DFT results

orthorhombic HgO, under +3.38% shear between [100] and [001]; HSE06+D3 (remark: doubtful: two programs disagree under rVV10); calculated energy band gap: 2.6 eV; vs measured: unstrained HgO (Pnma): band gap 2.2 eV
Ca2Ta2O7 (space group C2/m); GGA-PBEsol; cell volume per atom: 16 Å³/atom; vs measured: Ca2Ta2O7 (Fd-3m): volume 12.67 Å³/atom (diffraction)
hexagonal CoMnGe (space group P6$_3$/mmc); PET-OMat-S (machine-learned potential); minimum optical phonon frequency ω$_{min}$ at the Γ point (imaginary modes negative): 109.0 cm^-1
BaSr2NbSn2O9 (space group P3m1); mTASK (remark: doubtful: a missing or small moment may come from starting with too little spin, or none); DOS near E$_F$ (about ±0.4 eV): 0.341 states/eV per atom